Compound	Space group	Case	Theory	Remark	Magnetization M [μ_B/atom]	experiment
CMn4Rh2	Fd-3m, cubic	-	PBE	-	1.66	-
CoNa2NiO4	P-3m1, trigonal	-	PBEsol	-	0.13	-
MnNbO4	P2/c, monoclinic	-	PBEsol	not the ground state	0.67	-
FeO4Sb	F222, orthorhombic	-	LDA+U	-	0.00	-
B4Fe2Ta	Immm, orthorhombic	-	PBEsol	-	0.26	-
Nd2NiO4	I4/mmm, tetragonal	-	PBE	not the ground state	0.99	-
Al5CoCu3	P2/m, monoclinic	at 2 GPa	PBE	-	0.05	-
MnO2	Fd-3m, cubic	-	LDA	-	0.99	-
ReS2Se2W	P-6m2, hexagonal	-	PBE	-	0.09	-
BFe	Pnma, orthorhombic	-1.5% biaxial strain in the (001) plane, other dimensions held	PBEsol	-	0.54	unstrained BFe (beta-BFe type, Pnma): saturation moment per atom = 0.55 μB (4 K, magnetometry)
Cs2F6MoNa	Fm-3m, cubic	+1.2% biaxial strain in the (111) plane	PBE	-	0.30	-
Co2Fe3Mn	P4/mmm, tetragonal	-	revPBE	-	2.10	-